TlAlF$_4$ (P4/mmm) / r2SCAN / volume 14.0 Å³/atom [experiment: volume = 14.36 Å³/atom (diffraction)]
Cs$_2$CdTiSe$_4$ (C2/c) / r2SCAN / magnetic moment 0.00 μB/atom